Simulation summary

Formula, Symmetry, System, Functional, Result, observed
Y2MoO6, C2/m, -, DFT-r2SCAN, net magnetic moment μ 0.00 μB per atom, -
TlPdF3, Pm-3m, -, r²SCAN linear response, magnon bandwidth from linear-response theory 356 meV; θCW (linear response) -985 K; spin-wave velocity vsw from linear-response theory 134.9 km s⁻¹, -
Rb2V5O10, P1, -, r²SCAN+U, E_form -2.42 eV/atom, -
SrCaMn2O6, Pmn2_1, -, DFT-PBEsol, density 5.32 g/cm³, -
Ba2MnFeO6, C2, -, r²SCAN+U, density 6.15 g/cm³; decomposition energy (negative if stable) 28 meV per atom, -
Eu2BeSi3, P6/mmm, -, DFT-r2SCAN, volume 20.1 Å³/atom, -
Fe5Rh7Sn4, I222, -, DFT-PBE, volume 15.1 Å³/atom, -
C2H5OCl, P2_1, -, r²SCAN+D4, net magnetic moment μ 0.00 μB per atom, -
Rb5AuSn4, P-1, -, DFT-r2SCAN, volume 44.5 Å³/atom, -
K2SiP2, Ibam, -, r²SCAN+rVV10, net magnetic moment μ 0.00 μB per atom, -
CaFe3O6, R-3, -, r²SCAN+U, net magnetic moment μ 0.10 μB per atom, -
NaAs2O3Cl, P6mm, -, r²SCAN+rVV10, density 3.33 g/cm³; cohesive energy 3.97 eV/atom, -
CdIn4P4Se, R3m, -, HSEsol, computed band gap Eg 1.23 eV, -
rock-salt LiCl, Fm-3m, -, DFT-r2SCAN, E_form -2.07 eV/atom, "formation enthalpy = -409 kJ/mol (298 K, thermochemical tables)"
BiFeO3, P63/mmc, -, r²SCAN+U, elastic shear modulus 50 GPa; E-modulus 136 GPa, -
RuAt2, Fd-3m, -, DFT-HSE06, computed band gap Eg 1.85 eV, -
Ti2Ta3Ru5, R-3m, -, DFT-PBE, net magnetic moment μ 0.00 μB per atom, -
KNa2BiF6, Pmn2_1, -, "an optimally tuned hybrid (PBE-based, with a spin-orbit correction)", "computed Eg,dir − Eg,fund (OT hybrid functional) 0.00 eV", -
FeVO3, P6_3/mmc, -, r²SCAN+rVV10, largest atom-resolved magnetic moment 3.51 Bohr magnetons; saturation magnetisation μ_0M_s 0.00 T; E(lowest non-FM order) − E(FM) -173 meV per magnetic atom, "FeVO3 (phase not stated): saturation moment per atom = 0.03 μB (4.2 K, at 11 kG, weak net moment, vibrating coil magnetometer)"
RbHg5Cl11, C2/m, -, DFT-HSE06, computed band gap Eg 3.93 eV, -
KLi2As, Pmmn, -, DFT-HSE06, computed band gap Eg 1.37 eV, -
CsAgSiCl6, P-42_1m, -, r²SCAN+rVV10, volume 28.5 Å³/atom, -
Sr3BrCl2F3, Pmmn, -, DFT-PBE, density 4.10 g/cm³; cohesive energy 4.59 eV/atom, -
KNb3O4N2, Cm, non-spin-polarized, r²SCAN+rVV10, density 4.16 g/cm³; cohesive energy 6.24 eV/atom, -